First-principles data

Within DFT (r2SCAN), FeVO3 [R3c] (+3% biaxial strain in the (0001) plane, other dimensions held) is found to have a DOS within ~0.2 eV of E_F of 0.943 states/eV per atom, a spin polarization around the Fermi energy of 4.04 %, a maximum spin magnetic moment on a single atom of 3.951 Bohr magnetons and an average in-plane stress (tensile positive) of 13.32 GPa.
AlB₂P₃ [#156] (+0.5% uniaxial strain along [0001]) was studied in DFT (PBE), where its cell volume per atom equals 14.6 Å3/atom.
SnBr2 [Pnma] was studied in PBE0@PBE, where its theoretical band gap E_g equals 4.14 eV. In the lab, it shows a band gap of 3.4 eV (powder, 300 K, diffuse reflectance).
Within DFT (PBEsol), Pb₂SnNb₃O₉ [#164] is found to have a cell volume per atom of 13.1 Å3/atom.
TiO2-II [Pbcn] (+1.6% uniaxial strain along [001], other dimensions held) was studied in optB88-vdW (remark: doubtful: the differences between the cells may be largely numerical noise or rounding), where its electron effective mass equals 1.99 m₀. Experiment gives unstrained TiO2 (anatase, I41/amd) an electron mass of 1 m_e (approximate).
InGaSe₂ [#140] (+2.4% uniaxial strain along [100], other dimensions held) was studied in DFT (PBE), where its theoretical band gap E_g equals 0.26 eV.
LiPtGa₂ [#225] was studied in DFT (PBE), where its cell volume per atom equals 14.8 Å3/atom. Experiment gives LiPtGa2 (Fm-3m) a volume of 13.87 Å³/atom (diffraction).
Cd4HgTe5 [I-4] was studied in Stillinger-Weber (force field), where its bulk modulus B equals 43 GPa.
Within r2SCAN+rVV10, CrF2 [P21/c] (+2.4% biaxial strain in the (100) plane) (remark: without LO-TO splitting) is found to have a highest phonon wavenumber at q = 0 (without LO–TO splitting) of 507 cm⁻¹.
Y₂AlBN₄ [#8] (at 2.5 GPa) was studied in DFT (r2SCAN), where its electron effective mass equals 0.39 m₀.
InGaSTe [Pm] (+0.8% biaxial strain in the (001) plane) was studied in DFT (PBE), where its longest center-to-vertex distance in the Ga coordination polyhedron equals 2.699 angstrom and its out-of-plane strain normal to (001) equals -0.692 %.
InAg₇O₄ [#12] was studied in DFT (PBE), where its ΔH_f equals -0.18 eV atom⁻¹.
Within DFT (r2SCAN), Na₂FI [#166] is found to have a theoretical direct band gap of 2.377 eV.
Within DFT (PBE), K₆ZnTe₄ [#186] (+2% biaxial strain in the (0001) plane) is found to have a directional harmonic mean hole mass ⟨1/m_h*⟩⁻¹ of 0.720 m₀, an E(ε) − E(0) of 2.652 meV/atom and an average in-plane stress (tensile positive) of 0.535 GPa.
Within SevenNet-l3i5 (machine-learned potential), MgZn₃O₄ [#8] (+1% uniaxial strain along [001]) is found to have a cell volume per atom of 12.4 Å3/atom.
ScGeSe₂I [#119] (-2.4% biaxial strain in the (001) plane) was studied in DFT (PBEsol), where its out-of-plane strain normal to (001) equals 1.639 %.
Within MACE-MPA-0 (machine-learned potential), Co₆CuAl [#123] is found to have a bulk modulus B of 173 GPa.
Ge2Si5C5 [Cm] was studied in MS2, where its DOS within ~0.4 eV of E_F equals 0.255 states/eV per atom.
CdSe (cadmium selenide) [#194] was studied in revPBE+D3(BJ), where its ΔH_f equals -0.47 eV atom⁻¹. In experiments on CdSe (hexagonal, P63mc), the formation enthalpy is -136 kJ/mol.
A freestanding sheet of InCr₃O₄Cl₄ (-0.75% biaxial strain in its plane) was studied in DFT (PBEsol) (remark: doubtful), where its EA equals 4.46 eV.
NaCsNbSe₂ [#156] was studied in DFT-LDA, where its DOS within ~0.2 eV of E_F equals 0.562 states/eV per atom.
Within HSE06@PBE, 3C-silicon carbide [#216] (+3% uniaxial strain along [110]) is found to have a theoretical band gap E_g of 1.97 eV. In experiments on unstrained SiC (3C, F-43m), the band gap is 2.2 eV (298 K).
RuCoSi₄ [#166] (at 20 GPa) was studied in DFT (PBEsol), where its cell parameter a equals 3.625 angstrom, its c-axis length equals 19.72 angstrom, its density equals 6.045 g/cm³, its ⟨d_NN⟩ equals 2.237 angstrom, its shortest Si–X distance (X in the first shell) equals 2.189 angstrom and its longest center-to-vertex distance in the Si coordination polyhedron equals 2.648 angstrom.
Within rSCAN, ScMg₂Se₃F [#187] (+3% biaxial strain in the (0001) plane) is found to have an E(ε) − E(0) of 18.15 meV/atom and an average in-plane stress (tensile positive) of 5.082 GPa.